polar orthorhombic ZrO2: theory against experiment

Volume: calculated: SevenNet-0+D3(BJ) (machine-learned potential) 11.56 Å³/atom; HSE06 hybrid DFT 11.29 Å³/atom; PET-OMAD-S+D3(BJ) (machine-learned potential) 11.01 Å³/atom; MACE-MPA-0 (machine-learned potential) 11.82 Å³/atom; DFT (PBE) 11.6 Å³/atom; PET-MAD-S 1.6+D3(BJ) (machine-learned potential) 11.28 Å³/atom; AM05 11.25 Å³/atom; PET-OMat-S (machine-learned potential) 11.6 Å³/atom; PBE0 11.29 Å³/atom; r2SCAN meta-GGA 11.39 Å³/atom; DFT-LDA 10.95 Å³/atom; PET-MAD-S 1.6 (machine-learned potential) 11.37 Å³/atom; DFT (PBEsol) 11.24 Å³/atom; PET-OMAD-S (machine-learned potential) 11.21 Å³/atom | expt.: 11.28 Å³/atom (diffraction)